PET-OMAD-S (machine-learned potential) gives NaNbS<sub>2</sub> (space group P6<sub>3</sub>/mmc) (+1.5% biaxial strain in the (10-10) plane) a volume of 17.9 Å³/atom. Experimentally, unstrained NaNbS2 (P63/mmc) has a volume of 17.81 Å³/atom (diffraction).
PBEsol predicts that W has a volume of 15.7 Å³/atom. As measured, W (Im-3m) has a volume of 15.85 Å³/atom (diffraction).
PET-MAD-S 1.6+D3(BJ) (machine-learned potential) predicts that Sr<sub>2</sub>AlBiO<sub>6</sub> (space group Fm-3m) has a volume of 12.4 Å³/atom.
PBE predicts that Sc<sub>2</sub>InHf<sub>2</sub>N<sub>5</sub> (space group R-3m) (-2% uniaxial strain along [11-20]) has a volume of 13.0 Å³/atom.
PBE predicts that Hf2ZrTiO8 (space group Amm2) has a volume of 11.1 Å³/atom.
PBEsol gives Ba2RuPbO6 (space group P4/mmm) a volume of 14.5 Å³/atom.
PBEsol gives CoNi<sub>2</sub>RhAl<sub>4</sub> (space group Pmmm) a volume of 12.0 Å³/atom.
r2SCAN gives GeScBiTe4 (space group Cccm) a volume of 31.6 Å³/atom.
PET-MAD-S 1.6+D3(BJ) (machine-learned potential) gives HfZrCl<sub>8</sub> (space group P-1) (-1.2% biaxial strain in the (100) plane) a volume of 27.0 Å³/atom.
LDA gives Co (space group Im-3m) a volume of 10.2 Å³/atom. Experiment gives Co (Fm-3m) a volume of 11.13 Å³/atom (291 K, diffraction).
rev-vdW-DF2 gives MoSTe (space group Pm) a volume of 21.8 Å³/atom.
PET-MAD-S 1.6 (machine-learned potential) predicts that Ta<sub>3</sub>Ga<sub>2</sub> (space group P4/mbm) has a volume of 16.5 Å³/atom.
LDA predicts that Mo has a volume of 15.1 Å³/atom. Experiment gives Mo (Im-3m) a volume of 15.59 Å³/atom (diffraction).
CHGNet 0.3.0 (machine-learned potential) predicts that FeSn<sub>2</sub> (space group Fmmm) (-2% uniaxial strain along [001]) has a volume of 19.3 Å³/atom. Experimentally, unstrained FeSn2 (I4/mcm) has a volume of 18.97 Å³/atom (diffraction).
r2SCAN gives Zn<sub>2</sub>SeTe (space group R3m) (+2% uniaxial strain along [0001]) a volume of 25.9 Å³/atom.
SevenNet-0+D3(BJ) (machine-learned potential) gives BiSbS2I2 (space group Pmn21) a volume of 29.5 Å³/atom.